{"compound": "Ca-Ga-Al compound CaGa₃Al", "space_group": "I4mm", "method": "r2SCAN-L", "theoretical electronic band gap [eV]": 0.00}
{"compound": "alpha-AgAlO₂", "experiment": "AgAlO2 (P63/mmc): volume 11.09 Å³/atom (diffraction)", "method": "r2SCAN+D3(BJ)", "volume per atom [Å^3/atom]": 10.9}
{"compound": "MgZn₅S₃Se₃", "space_group": "P3m1", "method": "r²SCAN", "volume per atom [Å^3/atom]": 21.7}
{"compound": "calcium indium telluride (CaIn₂Te₄)", "space_group": "Cccm", "method": "r²SCAN", "average electron effective mass [m0]": 0.31}
{"compound": "Ti2Pt3", "space_group": "C2/m", "method": "PBEsol", "lowest ω_opt(Γ) (< 0 if imaginary) [1/cm]": 100.6, "electron-phonon coupling constant λ": 0.630, "electron mean free path (EMFP) at 300 K [nm]": 2.702}
{"compound": "YBS₃", "space_group": "C2/m", "system": "+0.75% isotropic strain within the (001) plane", "method": "HSE06", "volume per atom [Å^3/atom]": 18.2}
{"compound": "Ga₅PAs₂Sb₂", "space_group": "R3m", "method": "HSE12s+SOC", "remark": "doubtful: so small a gap may close between the k-points", "theoretical electronic band gap [eV]": 0.05}
{"compound": "lithium barium scandium arsenide (LiBaScAs₂)", "space_group": "I-4m2", "method": "TASK", "harmonic mean of the directional hole effective masses [m0]": 0.704}